Computed values

| formula | symmetry | case | functional | remark | result | experimental value |
|---|---|---|---|---|---|---|
| cubic barium fluoride | - | started as fluorite | r²SCAN | - | volume 19.7 Å³/atom | volume = 19.86 Å³/atom (diffraction) |
| barium disulfide (BaS₂) | Immm, orthorhombic | +1.2% biaxial strain in the (010) plane | GGA-PBEsol | - | E_strained − E_unstrained 1.632 meV atom⁻¹; average in-plane stress (tensile positive) 0.773 GPa | - |
| K2SiH6 | P-3m1 | - | r²SCAN | - | static εr 6.6 | - |
| Ni2PtPd | P4/mmm | - | GGA-PBEsol | - | aggregate compressional wave velocity VP 5.080 km/s; polycrystalline transverse sound velocity 2.597 km/s; elastic Debye temperature θD 371.1 K | - |
| silica (SiO₂) | P2₁, monoclinic | at 8 GPa | HSE06+BSE | - | binding energy E_bind of the lowest momentum-direct exciton 1.028 eV; refractive index at 589 nm including excitonic effects 1.638 | SiO2 (amorphous) at ambient pressure: refractive index = 1.45 (infrared); SiO2 (α-quartz, P3121) at ambient pressure: exciton binding energy = 0.6 eV (single crystal, approximate, absorption edge minus first exciton peak) |
| Al₃BAs₂P₂ | Fmm2, orthorhombic | - | GGA-PBEsol | - | harmonic average of the effective mass of holes over crystal directions 0.281 m0; highest Γ-point phonon frequency of the simulation cell 620.2 cm^-1; ΔH_mix relative to B₂AsP (P4̄m2) and Al₂AsP (P4̄m2) 97.39 meV atom⁻¹; Voigt–Reuss–Hill shear modulus 53.64 GPa; modulus of elasticity (Hill average) 134.8 GPa; Poisson's ratio (Voigt–Reuss–Hill average) 0.257 | - |
| Be₅Pt | F4̄3m, cubic | +2.25% shear strain between [001] and [110] | r²SCAN | - | lowest ω_opt(Γ) (< 0 if imaginary) 274.4 cm^-1 | - |
| NaAsTe2 | R3m | - | GGA-PBEsol | doubtful | static εr 52.1 | - |
| half-Heusler ScRhTe | - | - | SCAN+rVV10 | - | volume 20.1 Å³/atom | - |
| Cd₂MnS₃ | P6₃mc, hexagonal | on the lattice of Cd2ZnS3 | r²SCAN | without LO-TO splitting | highest-frequency Γ mode without LO–TO splitting 340 cm^-1 | - |
| magnesium pyrovanadate (Mg₂V₂O₇) | C2/m, monoclinic | on the lattice of Cd2V2O7 | HSE | - | calculated minimum vertical band gap 4.401 eV | - |
| Ni₂CuIn | P4/mmm, tetragonal | - | GGA-PBEsol | - | electronic density of states near the Fermi level (within about 0.2 eV) 0.337 states/eV per atom; mean carrier speed at the Fermi energy 4.445 10⁵ m/s; Voigt–Reuss–Hill shear modulus 70.83 GPa; modulus of elasticity (Hill average) 185.8 GPa; second-order elastic constant C11 232.4 GPa; second-order elastic constant C12 116.3 GPa | - |
| NaC₂O₂ | C2/m, monoclinic | - | LDA | - | calculated band gap Eg 2.18 eV | - |
| Ca₂MgZn₃ | R3̄m, rhombohedral | - | GGA-PBEsol | - | lowest ω_opt(Γ) (< 0 if imaginary) 85.28 cm^-1; phonon-induced electrical resistivity parallel to the basal plane at 300 K 19.79 μΩ-cm; c-axis ρe-ph at 300 K 21.14 μΩ-cm; λe-ph 0.521; mean free path of electrons at 300 K 6.010 nm | - |
| open-framework silicon (Si24) | - | +1% biaxial strain in the (010) plane | HSE | - | unit-cell parameter a 3.867 Å; lattice parameter b 10.65 Å; c 12.81 Å; density 2.121 g cm⁻³; average nearest-neighbor distance 2.345 Å; minimum first-shell coordination distance d_min of Si 2.335 Å | Si (Cmcm): a = 3.815, b = 10.684, c = 12.628 Å (single crystal, 100 K, single-crystal X-ray diffraction, on the paper's own axes); unstrained Si (Si24, Cmcm): density = 2.163 g/cm³ |
| Au₂Al₂Se₃S | P1, triclinic | - | HSE | - | average bond length from Se to its 4 closest atoms 2.526 Å | - |